Computed values

Cu1 N1 S1 Ti1 in R-3m, at a pressure of 8 GPa; r²SCAN; volumetric change -4.776 %
YZr2Au4Zn in R-3m, on the lattice of YZr2Rh4Zn; TM; DOS within ~0.2 eV of EF 0.634 states/eV per atom
Fe2 Ni5 Pd1 in Pbam, (001) plane strained biaxially by +1%, remaining dimensions unchanged; PBEsol; DOS within ~0.4 eV of EF 0.892 states/eV per atom; spin polarization near EF -63.48 %; maximum local spin moment 2.942 μ_B; strain energy Es 2.966 meV/atom; direction-averaged in-plane stress σip (positive for tension) 4.453 GPa
Ag2 Ca1 S4 Si1 in Pmn21; r²SCAN; median photon energy hν for optical transitions 6.326 eV
ordered AuMg0.5Zn0.5 in P4/mmm; GAM; average volume per atom 18 A^3/atom
Br1 In1 Te1 in C2/m; TPSS; electron effective mass m* 0.47 m0
Bi1 N2 Sc3 in P63/mmc; PET-OMat-S (machine-learned potential); average volume per atom 16 A^3/atom
In4 S1 Se1 Te2 in R3m; PET-OMat-S+D3(BJ) (machine-learned potential); bulk modulus K 27 GPa
Ga1 Sb5 Sc2 Y2 in R-3m; PET-OMAD-S (machine-learned potential); average volume per atom 26 A^3/atom
V3CuN in Pm-3m; LDA; heat of formation -0.6 eV atom⁻¹
ruthenium monosilicide (RuSi) in Pmmn; PBEsol; calculated E_gap 0.0 eV; vs observed: RuSi (P213): band gap = 0.31 eV (activated resistivity)
Al2 Ba1 Bi2 O7 in R32; TPSS (remark: doubtful: it includes the strain energy of another functional's geometry); heat of formation -2.3 eV atom⁻¹
Ba3CaS4 in Pm-3m; r²SCAN; total energy with respect to the P4/mmm-ordered phase 17.85 meV/atom
Ga1 Mg2 O8 Sc3 in R-3m; r²SCAN (remark: doubtful); directionally averaged hole effective mass (harmonic mean) 1.286 m0
Ni3Te4 in R-3m, at 20 GPa; r²SCAN; average volume per atom 17 A^3/atom
silver tetracyanoborate (AgBC4N4) in P-43m, uniaxial strain ∥ [001]: +0.8%; PBEsol (remark: doubtful); directionally averaged hole effective mass (harmonic mean) 3.893 m0
P3-type NaVS2, uniaxial strain ∥ [11-20]: +2%; PBEsol (remark: not the ground state); DOS within ~0.2 eV of EF 0.947 states/eV per atom; Fermi-surface average of vF 0.937 10⁵ m/s; spin polarization near EF 97.77 %; maximum local spin moment 1.807 μ_B; strain energy Es -0.654 meV/atom; applied uniaxial stress (σ > 0 for tension) 0.453 GPa
Cl1 I5 Na1 Nb1 in P1; evGW0@r²SCAN; calculated minimum vertical band gap 1.790 eV
Co1 Cu1 Ir1 Sn1 in F-43m; PBEsol+DMFT; largest screened d-shell local moment in the paramagnetic phase 0.443 μ_B; max. d-shell μ_inst 1.455 μ_B; QP mass enhancement 1.663
Al1 Mg1 Ni2 in P4/mmm; PBEsol+DMFT; largest screened d-shell local moment in the paramagnetic phase 0.070 μ_B; max. d-shell μ_inst 0.906 μ_B; QP mass enhancement 1.212
Ag1 Ba1 Na1 S4 Sn1 in I-4; HSE06; heat of formation -1.1 eV atom⁻¹
Au3Pd in I4/mmm, on the lattice of Au3Cu; MS1 (remark: doubtful); Fermi-surface average of vF 9.883 10⁵ m/s
Ba3 Ge2 O8 Sr1 in Amm2, [100], [010] shear strain component = +1.5%; PBEsol (remark: doubtful); directionally averaged hole effective mass (harmonic mean) 1.732 m0
Sc2AuGa3 in P3m1; HSE06; calculated E_gap 0.0 eV